Task: estimate the PET-MAD-S 1.6 (machine-learned potential) result for HfPb3O8 (#71).
Answer: cell volume per atom 13.7 Å³ per atom

Task: estimate the rVV10 result for AuGaTe2 (P1) (+0.5% biaxial strain in the (001) plane).
Answer: cell volume per atom 30.7 Å³ per atom

Task: estimate the r2SCAN result for VWRhPd (#47).
Answer: cell volume per atom 14.2 Å³ per atom

Q: What does MACE-MPA-0 (machine-learned potential) give for Cs3PS3 (R3m) (+0.75% uniaxial strain along [1-100])?
A: The cell volume per atom is 36.0 Å³ per atom.

Task: estimate the rev-vdW-DF2 result for Ge2BiInTe5 (Cm).
Answer: cell volume per atom 32.3 Å³ per atom

Task: estimate the PBEsol result for open-framework Si (Si24).
Answer: cell volume per atom 21.6 Å³ per atom
Experimentally, Si (Fd-3m) has a volume of 20.02 Å³/atom (298 K, diffraction).

Task: estimate the r2SCAN result for Nb2AsP (Cm).
Answer: cell volume per atom 16.8 Å³ per atom

Task: estimate the r2SCAN+D3(BJ) result for ZrPt2SSe5 (#156).
Answer: cell volume per atom 21.9 Å³ per atom

Q: What does SevenNet-l3i5 (machine-learned potential) give for Sc3InN4 (#139) (3 GPa)?
A: The cell volume per atom is 11.8 Å³ per atom.

Task: estimate the PET-MAD-S 1.6 (machine-learned potential) result for Ba2TlTaO6 (Fm-3m).
Answer: cell volume per atom 15.0 Å³ per atom

Q: What does SevenNet-l3i5 (machine-learned potential) give for TiWCoPt (#47) (remark: doubtful: it relaxed to a cell whose proportions differ from the given one's by over 8%)?
A: The cell volume per atom is 14.3 Å³ per atom.

Q: What does r2SCAN give for Cs3TaSe2Po2 (#42)?
A: The cell volume per atom is 47.3 Å³ per atom.

Task: estimate the PBEsol result for CoSn2 (#140) (uniaxial strain ∥ [110]: +1.5%).
Answer: cell volume per atom 17.9 Å³ per atom
Experiment gives unstrained CoSn2 (I4/mcm) a volume of 18.42 Å³/atom (diffraction).

Q: What does PBEsol give for Na2AsPS4 (#1) (uniaxial strain ∥ [001]: +1%)?
A: The cell volume per atom is 22.7 Å³ per atom.

Task: estimate the SevenNet-0 (machine-learned potential) result for YGa3N4 (Pmm2).
Answer: cell volume per atom 13.3 Å³ per atom

Q: What does r2SCAN give for Cs4BiSb3N4 (#8)?
A: The cell volume per atom is 37.2 Å³ per atom.

Q: What does r2SCAN give for Ga3In2As4Sb (Cm)?
A: The cell volume per atom is 26.1 Å³ per atom.

Q: What does BEEF-vdW give for NaAcSeTe (#160)?
A: The cell volume per atom is 34.2 Å³ per atom.

Q: What does r2SCAN+rVV10 give for ScAl3N4 (#156)?
A: The cell volume per atom is 11.3 Å³ per atom.

Q: What does HSE06 give for Y4BiAsO4 (#65)?
A: The cell volume per atom is 19.1 Å³ per atom.

Q: What does HSE06 give for Te (#152) (uniaxial strain ∥ [0001]: +0.5%)?
A: The cell volume per atom is 36.4 Å³ per atom.
When unstrained Te (P3121) is measured, the volume is 33.99 Å³/atom (diffraction).

Task: estimate the LDA result for MgZr2Ti (#123).
Answer: cell volume per atom 20.4 Å³ per atom

Task: estimate the SevenNet-l3i5 (machine-learned potential) result for SrCu2Zn (R-3m).
Answer: cell volume per atom 21.2 Å³ per atom

Q: What does r2SCAN give for FeCo5 (P-62m)?
A: The cell volume per atom is 10.8 Å³ per atom.